DFT results

Q: What does PBEsol+U give for Ba2TiOS3 (space group Immm)?
A: The volume is 22.0 Å^3/atom.

Q: What does AM05 give for B3N2P (space group Imm2) (+3.6% biaxial strain in the (100) plane)?
A: The volume is 8.1 Å^3/atom.

Q: What does r2SCAN give for KInS3 (space group Cmc21)?
A: The volume is 26.9 Å^3/atom.

Task: estimate the PET-MAD-S 1.6+D3(BJ) (machine-learned potential) result for tetragonal Na<sub>3</sub>TaSe<sub>4</sub> (space group I-42m, no. 121).
Answer: volume 30.9 Å^3/atom

Task: estimate the PBEsol result for chalcopyrite MgSiN<sub>2</sub> (space group I-42d, no. 122).
Answer: volume 10.6 Å^3/atom

Task: estimate the PBEsol result for cubic Co<sub>8</sub>Si<sub>3</sub>Ge (space group Pm-3m, no. 221).
Answer: volume 12.0 Å^3/atom

Q: What does HSE06 give for tetragonal CdAgPt<sub>2</sub>In<sub>2</sub> (space group P-4m2, no. 115)?
A: The volume is 21.5 Å^3/atom.

Q: What does HISS give for beta-MoSi2 (space group P6222)?
A: The volume is 13.0 Å^3/atom.
When MoSi2 (I4/mmm) is measured, the volume is 13.42 Å³/atom (diffraction).

Q: What does r2SCAN give for orthorhombic Ca<sub>4</sub>NPSe (space group Cmcm, no. 63)?
A: The volume is 22.8 Å^3/atom.

Q: What does PET-MAD-S 1.6 (machine-learned potential) give for tetragonal Sr<sub>2</sub>GeO<sub>4</sub> (space group I4/mmm, no. 139) (+1.5% equibiaxial strain in (001))?
A: The volume is 13.3 Å^3/atom.

Task: estimate the PBEsol result for orthorhombic YVO<sub>4</sub> (space group Cmcm, no. 63).
Answer: volume 14.8 Å^3/atom
Measurements on YVO4 (I41/amd) find a volume of 13.28 Å³/atom (diffraction).

Task: estimate the HSE06 result for Heusler ScCu<sub>2</sub>In (space group Fm-3m, no. 225) (+2% equibiaxial strain in (001)).
Answer: volume 16.7 Å^3/atom
In experiments on unstrained ScCu2In (Fm-3m), the volume is 16.09 Å³/atom (diffraction).